{"formula": "hexagonal gallium monophosphide", "xc": "PBE+D4", "volume per atom [Å^3/atom]": 20.2, "measured": "GaP (F-43m): volume = 20.24 Å³/atom (diffraction)"}